Computed values

formula & space group & system & measured & functional & remark & result \\
\hline
F$_{6}$OsPb & R$\bar{3}$, No. 148 & - & - & DFT-r2SCAN & - & largest local magnetic moment (spin contribution) 1.196 μB \\
CoMg$_{2}$O$_{6}$Sr$_{3}$ & C2, No. 5 & - & - & BLYP+U+SOC & - & largest local magnetic moment (spin contribution) 2.590 μB; highest atom-resolved orbital moment m$_{L}$ in absolute value 0.141 μB \\
CaCuF$_{6}$ & R$\bar{3}$, No. 148 & ε$_{biax}$ = +1.6% in the (0001) plane, all other strains zero & - & DFT-HSE06 & - & largest local magnetic moment (spin contribution) 0.580 μB \\
V3GaO8 & Cm & -1.2% uniaxial strain along [010] & - & r²SCANh & - & largest local magnetic moment (spin contribution) 0.775 μB; strain-induced change in total energy 1.199 meV/atom; applied uniaxial stress (σ > 0 for tension) -2.629 GPa \\
GeMnSnTe$_{4}$ & Cm, No. 8 & - & - & DFT-HSE06 & - & largest local magnetic moment (spin contribution) 4.324 μB \\
Hf$_{2}$O$_{8}$RuTi & Cmmm, No. 65 & - & - & DFT-r2SCAN & - & largest local magnetic moment (spin contribution) 1.538 μB \\
RuAlCl$_{6}$ & R$\bar{3}$m, #166 & - & - & sX-LDA & not the ground state & largest local magnetic moment (spin contribution) 0.980 μB \\
Ba2CeRuO6 & Fm-3m & - & - & DFT-HSE06 & doubtful: differences from other cells or methods may come from unequal k-meshes, smearings or other settings & largest local magnetic moment (spin contribution) 1.207 μB \\
Cu2NiSiO4 & P2/m & +1.6% uniaxial strain along [001], other dimensions held & - & DFT-HSE06 & - & largest local magnetic moment (spin contribution) 1.713 μB; strain-induced change in total energy 3.891 meV/atom; applied uniaxial stress (σ > 0 for tension) 7.586 GPa \\
Ni$_{2}$O$_{6}$SbSc & R3, No. 146 & -1.5% (11$\bar{2}$0) biaxial strain & unstrained Ni2O6SbSc (R3): ordered moment 1.72 μB (for Ni, 4 K, neutron powder diffraction) & DFT-HSE06 & not the ground state & largest local magnetic moment (spin contribution) 1.738 μB; strain-induced change in total energy 5.030 meV/atom; half-trace of the in-plane stress tensor (compression negative) -5.042 GPa \\
Ca$_{2}$O$_{3}$V & Immm, No. 71 & uniaxial ε_[010] = +1.6%, ε$_{⊥}$ = 0 & - & HISS & - & largest local magnetic moment (spin contribution) 2.466 μB; strain-induced change in total energy 2.642 meV/atom; applied uniaxial stress (σ > 0 for tension) 4.161 GPa \\
CsF$_{6}$Os & R$\bar{3}$m, No. 166 & +3.6% shear, axes [1$\bar{1}$00] and [11$\bar{2}$0] & - & SOGGA & - & largest local magnetic moment (spin contribution) 2.164 μB; strain-induced change in total energy 0.637 meV/atom; τ$_{shear}$ 0.302 GPa \\
FeNbO$_{6}$Sr$_{2}$ & Fm$\bar{3}$m, No. 225 & - & - & revTPSS & not the ground state & largest local magnetic moment (spin contribution) 4.020 μB \\
I$_{6}$MnNa$_{2}$Sn & R3, No. 146 & - & - & PBEsol+SOC & - & largest local magnetic moment (spin contribution) 4.347 μB; highest atom-resolved orbital moment m$_{L}$ in absolute value 0.028 μB \\
Cl$_{3}$Cu & C2/m, No. 12 & -3.6% axial strain in the [001] direction & - & PBEsol+SOC & - & largest local magnetic moment (spin contribution) 0.655 μB; highest atom-resolved orbital moment m$_{L}$ in absolute value 0.051 μB \\
CoLu$_{2}$MgO$_{6}$ & R$\bar{3}$, No. 148 & - & - & DFT-HSE06 & - & largest local magnetic moment (spin contribution) 0.983 μB \\